Simulation summary

lead dioxide (space group No. 12) by MACE-MPA-0 (machine-learned potential) -> average volume per atom 15.4 Å³/atom [lab value: PbO2 (P42/mnm): volume 13.88 Å³/atom (diffraction)]
In4SbAs3Sn4S4 (space group No. 160) by DFT-PBEsol -> average volume per atom 27.3 Å³/atom
K2InCl3 (space group Immm) by DFT-HSE06 -> average volume per atom 32.6 Å³/atom
FeAs4 (space group No. 12) by MACE-MPA-0 (machine-learned potential) -> average volume per atom 18.5 Å³/atom